DFT results

## GaS [P-6m2], +1.5% biaxial strain in the (0001) plane
PBE+D3(BJ) results
remark: doubtful
static permittivity: 9.2
observed: unstrained GaS (P63/mmc): static permittivity 8.63 (average over crystal directions)

## BaCdF4 [P4/mmm]
GGA-PBE results
static permittivity: 11.7

## hexagonal La2O3 [P-3m1], +0.75% biaxial strain in the (10-10) plane
GGA-PBEsol results
static permittivity: 26.9
observed: unstrained La2O3 (hexagonal, P-3m1): static permittivity 30

## Ba₂HfZrO₆ [P4/mmm], +2.25% uniaxial strain parallel to [001]
GGA-PBEsol results
remark: doubtful
static permittivity: 67.7

## zinc-blende gallium mononitride [F4̄3m]
GGA-PBE results
static permittivity: 11.0
observed: static permittivity 9.3 (zincblende)

## tetragonal CsAuCl₃ perovskite, +2.4% uniaxial strain parallel to [001]
GGA-PBEsol results
remark: doubtful
static permittivity: 18.0

## α-gallium(III) phosphate, at 8 gigapascals
DFT-LDA results
static permittivity: 7.1
observed: GaPO4 (alpha-quartz type, P3121) at ambient pressure: static permittivity 6.6 (single crystal, along c, 298 K, unclamped, at 1 kHz)

## Zn4S3Se [P3m1], +0.5% biaxial strain in the (11-20) plane
GGA-PBEsol results
static permittivity: 9.4

## lithium orthophosphate [Pmn2₁], using the Li₃VO₄ cell parameters
GGA-PBEsol results
static permittivity: 6.6

## AlBN₂ [P3m1], at 2 gigapascals
DFT-LDA results
static permittivity: 9.9

## GaAl₂Sb₃ [Imm2], +0.75% uniaxial strain parallel to [010]
GGA-PBEsol results
remark: doubtful
static permittivity: 15.4

## w-aluminium nitride, +2.4% uniaxial strain parallel to [0001]
GGA-PBEsol results
static permittivity: 8.7
observed: unstrained AlN (P63mc): static permittivity 8.8 (298 K)